First-principles data

Cd2Zn2S3Se (P3m1, no. 156) / PBE+D3(BJ) / effective mass of electrons 0.14 m0
TlInClBr (P4mm, no. 99), +2% strain applied along the [001] axis / LDA / cell volume per atom 27.0 Å³/atom
L10 NiFe / PBEsol / electronic density of states near the Fermi level (within about 0.2 eV) 0.626 states/eV per atom / mean Fermi speed 4.536 10⁵ m/s / spin polarization ratio near the Fermi energy -27.58 % / maximum local spin moment 2.530 μ_B; vs experiment: Fe0.5Ni0.5 (alloy, Fm-3m): ordered moment = 2.54 μB (single crystal, for Fe, 300 K, disordered, neutron scattering)
WSeTe (P-6m2, no. 187), (0001) in-plane biaxial strain of +1% / rev-vdW-DF2 (remark: without LO-TO splitting) / highest optical phonon frequency at Γ 283 cm⁻¹
Al6PAs5 (P3m1, no. 156) / LDA / formation energy per atom -0.49 eV atom⁻¹
W3MoS7Te, 2D slab, biaxial in-plane strain ε = +2.4% / r2SCAN / computed smallest valence-to-conduction band gap at the same k-point 1.465 eV
fluorite-type PtSn2 (Fm-3m) / RPBE / cell volume per atom 23.9 Å³/atom; vs experiment: volume = 22.19 Å³/atom (diffraction)
BaRu2 (P6/mmm, no. 191) / PBE / electronic density of states near the Fermi level (within about 0.2 eV) 0.982 states/eV per atom / mean Fermi speed 3.432 10⁵ m/s / direction-averaged Drude plasma frequency 4.104 eV / basal-plane Drude plasma energy ħω_p 4.625 eV / free-carrier plasma energy in the c direction 2.782 eV / ⟨ρλ⟩ (orientational average) 14.00 10⁻¹⁶ Ω m²
S (P3121, no. 152) / PBE+D3(BJ) / lowest zone-center optical phonon frequency (negative if imaginary) 133.1 cm⁻¹
Al2AsSb (P3m1, no. 156) / LDA / cell volume per atom 25.3 Å³/atom
Pb3HfZr2O9 (P3m1) / LDA / computed bandgap 2.96 eV
LuSBr (Pmmn, no. 59) / rev-vdW-DF2 / formation energy per atom -2.16 eV atom⁻¹
NaLi3H4 (Pmmm, no. 47), (100) in-plane biaxial strain of -0.75% / SevenNet-0+D3(BJ) (machine-learned potential) / strain energy per atom 0.368 meV atom⁻¹ / mean in-plane stress σ_∥ (positive = tensile) -0.929 GPa
BiSbTe3 (Immm, no. 71) / MACE-MPA-0 (machine-learned potential) (remark: without LO-TO splitting) / highest optical phonon frequency at Γ 130 cm⁻¹; vs experiment: BiSbTe3 (alloy, R-3m): highest zone-centre phonon = 155.5 cm⁻¹ (Raman)
Li2CuBr3 (P-3m1, no. 164) / PBE+D3(BJ) / cell volume per atom 19.5 Å³/atom
RbF (F-43m, no. 216) / SevenNet-0 (machine-learned potential) / formation energy per atom -2.56 eV atom⁻¹; vs experiment: RbF (Fm-3m): formation enthalpy = -549.2 kJ/mol, or -2.846 eV/atom (298 K, thermochemical table)
Ge2C3 (R3m, no. 160), (0001) in-plane biaxial strain of -2% / optB88-vdW / computed bandgap 0.00 eV
PbSn3O4, 2D slab / PBEsol / computed smallest valence-to-conduction band gap at the same k-point 2.788 eV
KLaZr2O6 (I-42m, no. 121), external pressure of 4.5 GPa / SevenNet-l3i5 (machine-learned potential) / cell volume per atom 13.9 Å³/atom
TiSiC2 (R3m, no. 160) / r²SCAN+D3(BJ)-ATM (remark: without LO-TO splitting) / highest optical phonon frequency at Γ 775 cm⁻¹
BaPO2I (Cmcm, no. 63) / PBEsol / lowest zone-center optical phonon frequency (negative if imaginary) -204.5 cm⁻¹
K6IrCrF12 (R-3m, no. 166), external pressure of 4 GPa / PET-OMat-S+D3(BJ) (machine-learned potential) / cell volume per atom 16.2 Å³/atom
Ga4PAs3 (Pc, no. 7) / PET-OMAD-S (machine-learned potential) / ΔE vs. Pmm2 order -0.093 meV atom⁻¹
cuprite Cu2O, (001) in-plane biaxial strain of +0.75% / HSE06+D3(BJ) / computed bandgap 2.01 eV; vs experiment: unstrained Cu2O (cuprite, Pn-3m): band gap = 2.1 eV